Simulation summary

HSE06 gives the (100) surface of Sr2Ti2As2OF2 (space group I4/mmm) (t_film = 8.0 Å) a calculated minimum vertical band gap of 0.541 eV.
HSE06@PBE gives the (11-20) surface of rhombohedral KO3I (t_film = 9.2 Å) a calculated minimum vertical band gap of 4.432 eV. When bulk KO3I (P1) is measured, the optical gap is 4.02 eV (single crystal, 298 K, optical absorption edge).
OFR2 gives the (100) surface of ZrTiO4 (space group P-42_1m) (t_film = 9.4 Å) a calculated minimum vertical band gap of 3.059 eV. In experiments on bulk ZrTiO4 (alloy, Pbcn), the band gap is 3.65 eV (diffuse reflectance at room temperature).
HSE06 predicts that the (110) surface of LiZrRhSn (space group F-43m) (t_film = 9.0 Å) has a calculated minimum vertical band gap of 0.285 eV.
HSEsol predicts that AgAlSe2 (space group P4_2/m) has a calculated minimum vertical band gap of 3.623 eV. As measured, AgAlSe2 (I-42d) has a band gap of 2.55 eV.
GGA-PBEsol predicts that the (010) surface of CaH2F4 (space group Fddd) (t_film = 7.5 Å) has a calculated minimum vertical band gap of 7.197 eV.
HSE06 predicts that the (11-20) surface of Al5As3Sb2 (space group R3m) (t_film = 6.2 Å) has a calculated minimum vertical band gap of 0.714 eV.
r²SCAN predicts that Na2LiCoH6 (space group P-3m1) has a calculated minimum vertical band gap of 2.380 eV.
HISS predicts that In2Ga2P3As (space group P3m1) has a calculated minimum vertical band gap of 1.242 eV.
GGA-PBEsol predicts that the (11-20) surface of TlTaF6 (space group R-3m) (3.9 Å film) has a calculated minimum vertical band gap of 5.468 eV.
r²SCAN predicts that the (010) surface of Ba2Se3 (space group Cmc2_1) (t_film = 8.8 Å) has a calculated minimum vertical band gap of 1.867 eV.
HSE06 predicts that the (001) surface of BiBO3 (space group P2_1/c) (t_film = 7.9 Å) has a calculated minimum vertical band gap of 4.915 eV.
GGA-PBEsol gives the (010) surface of Sr5N2S2 (space group C2/m) (t_film = 7.3 Å) a calculated minimum vertical band gap of 0.620 eV.
HISS+SOC gives BiGaO3 (space group P2_1/c) a calculated minimum vertical band gap of 4.609 eV and a hole eff. mass (directional harmonic avg.) of 2.502 m_0.
HSE06 predicts that In2BPAs2 (space group Imm2) (remark: doubtful) has a calculated minimum vertical band gap of 0.306 eV.
r²SCAN gives Ga5P2As2Sb (space group C2) a calculated minimum vertical band gap of 1.277 eV.
HSE06 gives the (11-20) surface of Cd4ZnO5 (space group R3m) (t_film = 5.2 Å) a calculated minimum vertical band gap of 2.095 eV. As measured, Cd0.8Zn0.2O (alloy, Fm-3m) has an optical gap of 2.52 eV (film, Optical gap).
HSE06 predicts that the (100) surface of Pb3Sn2S4Se (space group I4mm) (t_film = 8.3 Å) has a calculated minimum vertical band gap of 1.337 eV.
HISS gives the (010) surface of Cu2SnS3 (space group Fdd2) (t_film = 17.1 Å) a calculated minimum vertical band gap of 1.221 eV.
HSE06 gives the (010) surface of MgCd2SSe2 (space group Cmc21) (3.6 Å film) a calculated minimum vertical band gap of 3.220 eV.
r²SCAN+D3(BJ)-ATM gives the (010) surface of Cd2HgTe3 (space group Imm2) (t_film = 13.8 Å) a calculated minimum vertical band gap of 1.162 eV.
GGA-PBEsol gives CaTiF6 (space group Fm-3m) a calculated minimum vertical band gap of 4.888 eV.
HISS+SOC gives the (110) surface of In3P2Sb (space group Cmc2_1) (t_film = 12.7 Å) a calculated minimum vertical band gap of 1.768 eV.
r²SCAN gives the (11-20) surface of Cd4ZnSTe4 (space group R3m) (t_film = 8.9 Å) a calculated minimum vertical band gap of 1.854 eV.